Simulation summary

(010) Al2GaPAs2 surface (space group Imm2, #44), 6.0 Å slab by HSE06@PBE -> calculated smallest direct gap 1.376 eV
GeSb2Se4 (space group R3m) by HSE06 hybrid DFT (remark: doubtful: the step to a band edge, which was taken from another method's bands, may not hold here) -> calculated smallest direct gap 0.374 eV
ZnSnTe2 (space group R3m, #160), two-dimensional structure, 2-layer slab by HSE06@PBE -> calculated smallest direct gap 1.243 eV
Ga2Sc3N5 (space group I4/mmm, #139) by DFT-LDA -> calculated smallest direct gap 0.295 eV
GaAlN2 (space group P3m1) by HSE06@PBE -> calculated smallest direct gap 3.983 eV
BiSbTe3 (space group P21/m, #11), two-dimensional structure, 2-layer slab by HSE06@PBE -> calculated smallest direct gap 0.741 eV
BaTe, (110)-oriented film, ~10 Å thick, outermost Ba replaced by Cd by PBE0@PBE -> calculated smallest direct gap 1.573 eV
Sb2OTe2 (space group C2/m, #12), two-dimensional structure, 2-layer slab by PBE+D3 -> calculated smallest direct gap 0.529 eV
BN (space group Fmm2, #42), two-dimensional structure, 2-layer slab by HSE06@PBE -> calculated smallest direct gap 5.754 eV; vs measured: BN (hexagonal (h-BN), P63/mmc): smallest direct gap 6.4 eV (film, 300 K, photocurrent spectroscopy)
AgCuS (space group Cmcm), (010) surface, 10.1 Å film by vdW-DF-cx -> calculated smallest direct gap 1.076 eV; vs measured: bulk AgCuS (room-temperature orthorhombic (beta), Cmc21): band gap 1.25 eV (powder, 300 K, diffuse reflectance)
(001) ZrHfO4 surface (space group P21/c, #14), 8.1 Å slab by DFT-LDA -> calculated smallest direct gap 3.201 eV
alpha-quartz GeO2 (space group P3221, #154) by SCAN -> calculated smallest direct gap 4.009 eV; vs measured: band gap 6.6 eV (hexagonal, quartz type)
(010) Ge2STe surface (space group Cm, #8), 8.1 Å slab by HSE06 hybrid DFT -> calculated smallest direct gap 1.621 eV
AlInZnO4 (space group R3m, #160) by HSE06 hybrid DFT -> calculated smallest direct gap 3.463 eV
Sb2SeTe2 (space group R3m, #160) by HSE06 hybrid DFT -> calculated smallest direct gap 0.303 eV; vs measured: Sb2SeTe2 (alloy, R-3m): band gap 0.42 eV (98 K, FTIR)
(11-20) SnHgN2 surface (space group R3m, #160), 3.6 Å slab by DFT (PBEsol) -> calculated smallest direct gap 1.221 eV
InGaSb2 (space group P3m1), (11-20) surface, 4.5 Å film by DFT-LDA -> calculated smallest direct gap 1.250 eV; vs measured: bulk Ga0.5In0.5Sb (alloy, F-43m): band gap 0.34 eV
BeO (space group P42/mnm), (001) surface, 12.1 Å film by HSEsol -> calculated smallest direct gap 7.045 eV; vs measured: bulk BeO (wurtzite, P63mc): band gap 10.6 eV
Ca2NH (space group P-3m1), (10-10) surface, 12.0 Å film by DFT (PBEsol) -> calculated smallest direct gap 0.804 eV
(110) BCT-ZnO surface, 13.7 Å slab by HSE06@PBE -> calculated smallest direct gap 2.709 eV; vs measured: bulk ZnO (P63mc): band gap 3.2 eV (300 K)
(110) B1 AlN surface, 21.5 Å slab by HSE06 hybrid DFT -> calculated smallest direct gap 2.419 eV; vs measured: AlN (F-43m): smallest direct gap 5.93 eV (film, spectroscopic ellipsometry)
(001) trirutile Ta2MgO6 surface, 9.2 Å slab by HSE06@PBE -> calculated smallest direct gap 4.596 eV; vs measured: bulk Ta2MgO6 (P42/mnm): band gap 4.28 eV (absorption edge in optical transmission)
Ge2Si3 (space group C2/m), (001) surface, 5.4 Å film, hydrogen-capped by DFT (PBE) -> calculated smallest direct gap 2.119 eV
(100) Al2GaAs3 surface (space group I-4m2, #119), 8.1 Å slab by BLYP -> calculated smallest direct gap 1.502 eV
cotunnite-type CaH2 (space group Pnma) by HSE06@PBE -> calculated smallest direct gap 5.021 eV
Mo2WS6 (space group Cm, #8), two-dimensional structure, 2-layer slab by DFT-LDA -> calculated smallest direct gap 1.145 eV
HfSSe (space group P2/m, #10), two-dimensional structure, 2-layer slab by DFT (PBEsol) -> calculated smallest direct gap 0.534 eV
BiSbSeTe2 (space group R3m, #160), two-dimensional structure, 2-layer slab by HSE06@PBE -> calculated smallest direct gap 0.732 eV
(110) BSb surface (space group F-43m, #216), 3.7 Å slab by DFT (PBEsol) -> calculated smallest direct gap 1.655 eV
CsCNS, (100)-oriented film, ~8 Å thick, outermost S replaced by Se by HSE06@PBE -> calculated smallest direct gap 4.756 eV
InBr (space group Cmcm) by PBE0@PBE -> calculated smallest direct gap 2.394 eV; vs measured: smallest direct gap 2.33 eV (2 K, polarised reflection)
Mo5Se7Te3 (space group Cm, #8) by HSE06@PBE -> calculated smallest direct gap 1.720 eV